Simulation summary

## chromium heminitride (No. 60)
PET-OMat-S (machine-learned potential) results
volume: 10 Å³/atom
observed: Cr2N (P-31m): volume = 9.97 Å³/atom (diffraction)

## intermetallic MnFeCo6 (No. 139)
PBEsol results
remark: doubtful
DOS within ~0.4 eV of EF: 1.279 states/eV per atom
spin polarisation of the electronic states near the Fermi level: -30.64 %
largest local magnetic moment (spin contribution): 2.492 Bohr magnetons
ΔE relative to the Cmmm configuration: -25.54 meV/atom

## MgAl2HfO6 (R3)
MACE-MPA-0 (machine-learned potential) results
elastic stiffness constant C44: 85.99 GPa
ν_VRH: 0.266
polycrystalline longitudinal sound velocity: 7.060 km s⁻¹
S-wave velocity of the polycrystalline material: 3.984 km s⁻¹
Debye temperature from elastic constants: 612.5 K

## copper chromium selenide (CuCr5Se8) (No. 216), +2.4% biaxial strain in the (001) plane, other dimensions held
WC results
magnetization M: 1.1 μ_B/atom

## intermetallic NaBaCdBi (No. 129)
r²SCAN results
DOS within ~0.2 eV of EF: 0.330 states/eV per atom

## intermetallic FeNi5 (No. 123), +3% biaxial strain in the (001) plane, other dimensions held
HSEsol results
DOS within ~0.2 eV of EF: 0.465 states/eV per atom
spin polarisation of the electronic states near the Fermi level: -48.63 %
largest local magnetic moment (spin contribution): 3.252 Bohr magnetons

## lithium rhodium cobalt carbide (LiRhCo2C) (No. 123)
rSCAN results
magnetization M: 0.6 μ_B/atom

## intermetallic La3Au2Pb4 (No. 12)
PBEsol results
calculated bandgap energy: 0.0 eV